DFT results

Pt4S5Se5Zr (Cm), two-dimensional (2D) nanosheet, 1 ML; r2SCAN+D3(BJ); mean distance to the closest neighbouring atom 2.448 Å; height difference Δz between the highest and lowest atoms 3.117 Å; unit-cell parameter a 3.634 Å; unit cell dimension b 30.70 Å
K5P2Rb (P3m1); r2SCAN+D3(BJ)-ATM (remark: doubtful); reciprocal of the direction-averaged inverse hole effective mass 1.775 m_0
AgNi2Sc (P4/mmm), Hf_Sc defect, 1-in-8 replacement; r2SCAN; energy of substitution 0.54 eV
B2GaInNb4 (P-6m2), neutral V_B defect, cell size N_atoms = 32; r2SCAN; DOS within ~0.4 eV of E_F 0.441 states/eV per atom
GeOsSc (P-62m); r2SCAN; unit-cell parameter a 6.968 Å; unit-cell parameter c 3.437 Å [experimental value: a = 6.928 Å]
CSbTi6 (R-3), Sn_Sb defect, 1-in-4 replacement; r2SCAN+SOC; DOS within ~0.4 eV of E_F 0.727 states/eV per atom
Co4Rh3 (R3m); r2SCAN; unit-cell parameter a 2.615 Å; unit-cell parameter c 43.98 Å
Cs2Hg3Se4 (C2/m), neutral V_Cs defect, 36-atom supercell, elemental reference states; r2SCAN (remark: doubtful: it includes the strain energy of another functional's geometry); ΔE_f 3.44 eV
Br2HK (I4/mcm); PBEsol; single-crystal elastic constant C13 6.63 GPa; single-crystal elastic constant C33 16.96 GPa; single-crystal elastic constant C44 5.20 GPa; ν (Hill average) 0.269; longitudinal acoustic velocity (polycrystalline average) 2.716 km s⁻¹; aggregate shear-wave velocity V_S 1.528 km s⁻¹
CrCsF6Rb2 (Fm-3m); r2SCAN+rVV10; mean atomic volume 19.7 Å3/atom
Ca3GaZn2 (P-3m1), (10-10) surface, film thickness 13.3 Å; BEEF-vdW; work function Φ 3.29 eV
CuGaHfPd (F-43m); LDA; DOS within ~0.2 eV of E_F 0.361 states/eV per atom; average electron speed at the Fermi level 5.233 10⁵ m/s
Ba2BiLi2Sb (P-6m2), (11-20) surface, film thickness 9.8 Å; PBEsol; CBM depth below vacuum 2.50 eV
Cl2PtTe (P2_1/m), O_Cl defect (1-fold site), 1-in-16 replacement; DD-RSH-CAM (remark: doubtful); computed widest gap in the density of states around E_F 1.208 eV
La2SSe3 (Imm2); N12; energy relative to the composition-weighted average of LaSe2 and LaS2 in their Immm forms 31.87 meV atom⁻¹
Rh4CoNi4 (I4/mmm); TM; DOS within ~0.2 eV of E_F 1.181 states/eV per atom; spin polarisation in the vicinity of the Fermi level -3.59 %; maximum local spin moment 1.901 μB
AlGePt4Sc2 (Amm2); r2SCAN; unit-cell parameter a 7.172 Å; unit cell dimension b 3.528 Å; unit-cell parameter c 10.44 Å
Cs2AgAuCl6 (I4/mmm), (100) surface, 3.6 Å film; HSE06; γ_surf 0.10 J/m^2
Ba2Ir3O8 (C2/m), (110) surface, film thickness 16.7 Å; LDA (remark: doubtful: it includes the strain energy of another functional's geometry); γ_surf 1.08 J/m^2
Au2GaLaSi (P4/nmm), (100) surface, film thickness 10.8 Å; WC; DOS within ~0.2 eV of E_F 0.501 states/eV per atom
AlFeMnV (F-43m), Ge_Al defect, 1-in-8 replacement; PBEsol+DMFT; largest lasting magnetic moment of any d shell in the paramagnetic regime 0.574 μB; maximum instantaneous local moment of a d shell 1.960 μB
MoSeTe (Imm2), two-dimensional (2D) nanosheet, 1 ML; r2SCAN+rVV10+SOC (remark: doubtful: it includes the strain energy of another functional's geometry); ΔE_f -0.44 eV atom⁻¹
Hg2La (P6/mmm), (11-20) surface, film thickness 12.5 Å; r2SCAN; γ_surf 0.92 J/m^2
Cd4Se5TeZn2 (Cm), neutral V_Cd defect (site 4 of 4), cell size N_atoms = 36; r2SCAN; average nearest-neighbor outward relaxation at the defect site -0.216 Å; largest displacement magnitude among host-lattice atoms 0.267 Å